Simulation summary

Si2CGe (P-6m2, no. 187) (under 3 GPa pressure) was studied in HSE06, where its computed VBM–CBM gap equals 0.00 eV. InTaO4 (Cmmm) (+1% biaxial strain in the (100) plane) was studied in PBE, where its lowest ω_opt(Γ) (< 0 if imaginary) equals -77.17 cm-1, its average ε∞ equals 5.036 and its directionally averaged long-wavelength refractive index equals 2.244. Within revPBE, a sheet of WV2S6 (keeping the WMo2S6 lattice) is found to have a work function Φ of 5.82 eV. L10 iron palladium (P4/mmm, no. 123) was studied in PBEsol, where its lowest ω_opt(Γ) (< 0 if imaginary) equals 174.6 cm-1. AlMo (Cmmm) (on the lattice of TiMo) was studied in PBE (remark: doubtful), where its DOS within ~0.2 eV of EF equals 0.672 states/eV per atom. antifluorite dimagnesium stannide (under 6 GPa pressure) was studied in SevenNet-l3i5 (machine-learned potential), where its V/N equals 23.6 Å³ per atom. As measured, Mg2Sn (Fm-3m) at ambient pressure has a volume of 25.73 Å³/atom (diffraction). Pb2TiSnO6 (Pmm2, no. 25) ((010) biaxial strain, ε = +1%) was studied in PBE, where its V/N equals 14.0 Å³ per atom. Within HSE06@PBE, Al2GeSiO7 (Cm, no. 8) is found to have a computed Eg^dir of 5.585 eV. Within PBE, MnNiZn2Te4 (Pmm2) (+2% biaxial strain in the (001) plane, other dimensions held) (remark: doubtful) is found to have a maximum atom-resolved spin moment of 4.093 μ_B, an E_strained − E_unstrained of 6.017 meV per atom and an average in-plane normal stress (+ tensile, − compressive) of 1.673 GPa. SnC9Si6 (P3m1, no. 156) was studied in PET-MAD-S 1.6 (machine-learned potential), where its E_form equals 0.47 eV per atom. Within CHGNet 0.3.0 (machine-learned potential), chalcopyrite zinc germanium diarsenide (under uniaxial strain of -3% in the [001] direction) (remark: without LO-TO splitting) is found to have a highest-frequency Γ mode without LO–TO splitting of 172 cm-1. In the lab, unstrained ZnGeAs2 (I-42d) shows a highest zone-centre phonon of 276 cm⁻¹ (room-temperature micro-Raman). beta-gallium mononitride (uniaxial [111] strain of +3%, laterally clamped) was studied in PBE (remark: without LO-TO splitting), where its highest-frequency Γ mode without LO–TO splitting equals 499 cm-1. In experiments on unstrained GaN (F-43m), the highest zone-centre phonon is 552 cm⁻¹. Within HSE06@PBE, Sr2YInSe5 (Cmc21, no. 36) is found to have a computed Eg^dir of 2.170 eV. Within PET-OMat-S (machine-learned potential), MoWCo4 (F-43m, no. 216) is found to have an E_form of 0.02 eV per atom. Zn3InScO6 (R3m, no. 160) was studied in PBEsol, where its electron effective mass equals 0.26 m_0. Within PET-MAD-S 1.6+D3(BJ) (machine-learned potential), zircon-type YAsO4 (I41/amd) (+0.8% uniaxial strain along [100]) is found to have a V/N of 13.1 Å³ per atom. When unstrained YAsO4 (I41/amd) is measured, the volume is 12.40 Å³/atom (diffraction). SnSiC2 (P63mc, no. 186) was studied in LDA, where its computed VBM–CBM gap equals 1.58 eV. wurtzite ZnSe (P63mc) was studied in PBE, where its lowest ω_opt(Γ) (< 0 if imaginary) equals 50.84 cm-1. Within MACE-MPA-0 (machine-learned potential), YAlO3 (Cm) (remark: without LO-TO splitting) is found to have a highest-frequency Γ mode without LO–TO splitting of 834 cm-1. Os2MgZn4Ga (R-3m, no. 166) was studied in PBE, where its DOS within ~0.2 eV of EF equals 0.398 states/eV per atom. Within PBE, PtNiGe2 (Pmn21) (+2% uniaxial strain along [001]) is found to have a N(EF) of 0.359 states/eV per atom, an E_strained − E_unstrained of 1.971 meV per atom and a tension-positive uniaxial stress of 2.092 GPa. Cd2Zn3S4Se (R3m, no. 160) was studied in Stillinger-Weber (force field), where its V/N equals 22.1 Å³ per atom. In2GaAlO4 (P-3m1, no. 164) was studied in PBEsol, where its density equals 6.638 g/cm3, its mean distance to the closest neighbouring atom equals 2.040 Å, its a-axis lattice constant equals 2.947 Å, its length of lattice vector c equals 12.98 Å and its average of the 2 shortest interatomic distances from the In site equals 2.256 Å. TaNbMo2P4 (Amm2, no. 38) ((001) biaxial strain, ε = +1.5%) was studied in r²SCAN, where its a-axis lattice constant equals 3.326 Å, its b-axis lattice constant equals 6.592 Å, its length of lattice vector c equals 11.25 Å, its density equals 7.938 g/cm3, its mean distance to the closest neighbouring atom equals 2.494 Å and its minimum first-shell distance around Nb equals 2.525 Å.